DFT results

TlAlI4 (space group P21/c), neutral Al-on-Tl antisite, 24-atom cell
functional: GW (G0W0@PBE)
computed widest gap near the Fermi level: 4.533 eV
computed gap between filled and empty levels: 4.533 eV

HgB4O7 (space group Pmn21)
functional: r2SCAN+D4
computed widest gap near the Fermi level: 4.448 eV
computed gap between filled and empty levels: 2.438 eV

orthorhombic Br1 H4 I1 Li2 O2 (space group Pmm2), V_H⁰ defect (site 1 of 2), 40-atom supercell
functional: PBEsol
computed widest gap near the Fermi level: 2.868 eV
computed gap between filled and empty levels: 0.596 eV

zinc aluminate spinel, substitutional vanadium impurity at the Zn site, site fraction 1/8
functional: HSE06
computed widest gap near the Fermi level: 3.147 eV
net spin moment of the cell: 3 μB
largest spin moment on one atom: 2.602 μB

rhombohedral indium monoselenide, Ti_Se defect (site 1 of 2), site fraction 1/14
functional: HSE06+D3(BJ)
computed widest gap near the Fermi level: 1.344 eV
computed gap between filled and empty levels: 1.344 eV
observed: undoped InSe (R3m): band gap 1.26 eV (300 K, Photoluminescence)

2H-molybdenum ditelluride (space group P6₃/mmc), substitutional vanadium impurity at the Mo site, site fraction 1/8
functional: DSH
remark: doubtful
computed widest gap near the Fermi level: 0.252 eV
computed gap between filled and empty levels: 0.252 eV
observed: MoTe2 (P63/mmc): band gap 1.04 eV (unstrained, layered flake in photodetector)

scheelite-type calcium molybdate, Al_Mo defect, 25% Al substitution
functional: HISS
remark: doubtful
computed widest gap near the Fermi level: 2.050 eV
observed: undoped CaMoO4 (I41/a): band gap 4.76 eV (single crystal, optical absorption edge)

triclinic O8 Pb1 Si1 Sn5 (space group P1), dopants close together
functional: HSE06
computed widest gap near the Fermi level: 2.586 eV
computed gap between filled and empty levels: 2.586 eV

alpha-zinc orthovanadate
functional: r2SCAN+D3(BJ)-ATM
computed widest gap near the Fermi level: 3.064 eV
computed gap between filled and empty levels: 3.064 eV
observed: band gap 2.96 eV (powder, UV-vis absorption edge with integrating sphere)

LuVO4 (space group C2/c), Rh substituting for V, 1 in 4
functional: AM05
remark: doubtful
computed widest gap near the Fermi level: 0.732 eV
observed: undoped LuVO4 (I41/amd): band gap 3.8 eV (single crystal)

chalcopyrite CuBSe₂, Pd_Cu defect, 25% Pd substitution
functional: DD-RSH-CAM
remark: doubtful
computed widest gap near the Fermi level: 1.104 eV

rutile hafnia (space group P4₂/mnm), Oᵢ⁰ defect, 24-atom supercell
functional: PBEsol
computed widest gap near the Fermi level: 3.963 eV
computed gap between filled and empty levels: 3.963 eV
observed: undoped HfO2 (phase not stated): band gap 5.6 eV

wurtzite beryllium oxide (space group P6₃mc), Ru_Be defect, 5.56% Ru substitution
functional: HSE06
computed widest gap near the Fermi level: 2.055 eV
computed gap between filled and empty levels: 0.853 eV
net spin moment of the cell: 2 μB
largest spin moment on one atom: 1.534 μB
observed: undoped BeO (P63mc): band gap 10.6 eV

In4Ga2PAs5 (space group Pmm2), Si substituting for As (site 3 of 5), 1 in 10
functional: HSE06
computed widest gap near the Fermi level: 0.433 eV
computed gap between filled and empty levels: 0.000 eV

triclinic Mn3 O4 Rb2 (space group P1̄), Zn_Mn defect (site 2 of 2), site fraction 1/12
functional: HSE06
remark: not the ground state
computed widest gap near the Fermi level: 1.404 eV
computed gap between filled and empty levels: 1.404 eV
net spin moment of the cell: 55 μB
largest spin moment on one atom: 4.260 μB

trigonal lanthanum yttrium oxide (LaYO₃) (space group P3m1), V_O⁰ defect (3-fold site), 30-atom supercell
functional: r2SCAN
computed widest gap near the Fermi level: 3.178 eV
computed gap between filled and empty levels: 1.268 eV

rhombohedral C4 Ca1 Mg3 O12 (space group R32), P_O defect (site 2 of 3), site fraction 1/24
functional: SCAN+rVV10
computed widest gap near the Fermi level: 1.923 eV
computed gap between filled and empty levels: 1.923 eV

monoclinic Pt1 S6 Sn1 Zr1 (space group Cm), V_Sn⁰ defect, 36-atom supercell
functional: SCAN+rVV10
computed widest gap near the Fermi level: 0.789 eV
computed gap between filled and empty levels: 0.789 eV

delafossite CuInO2 (space group R-3m), Nb substituting for In, 14.3% Nb
functional: HSE06
remark: doubtful: the moment doesn't fit the electron count, so bands are partly filled on this k-mesh
computed widest gap near the Fermi level: 1.058 eV
computed gap between filled and empty levels: 0.000 eV
net spin moment of the cell: 1.5 μB
largest spin moment on one atom: 0.871 μB

orthorhombic Ba1 O6 Pb1 Ti2 (space group Amm2), V_O⁰ defect (site 4 of 4), 30-atom supercell
functional: r2SCAN
computed widest gap near the Fermi level: 1.933 eV
computed gap between filled and empty levels: 0.461 eV

trigonal Pt1 S3 Se3 Sn2 (space group P3m1), I_Se defect (site 1 of 3), site fraction 1/12
functional: r2SCAN+D3(BJ)
remark: doubtful
computed widest gap near the Fermi level: 0.444 eV

BaZrSiO5 (space group C2/c), K substituting for Ba, 1 in 4
functional: HISS
computed widest gap near the Fermi level: 5.568 eV
computed gap between filled and empty levels: 0.000 eV
net spin moment of the cell: 1 μB
largest spin moment on one atom: 0.282 μB

ZrRhSb (space group F-43m)
functional: HSE12s
computed widest gap near the Fermi level: 1.408 eV
computed gap between filled and empty levels: 1.408 eV

orthorhombic Ca1 N4 Sr2 W1 (space group Pmn2₁), V_N⁰ defect (site 1 of 3), 32-atom supercell
functional: HISS
computed widest gap near the Fermi level: 1.642 eV
computed gap between filled and empty levels: 1.094 eV
net spin moment of the cell: 1 μB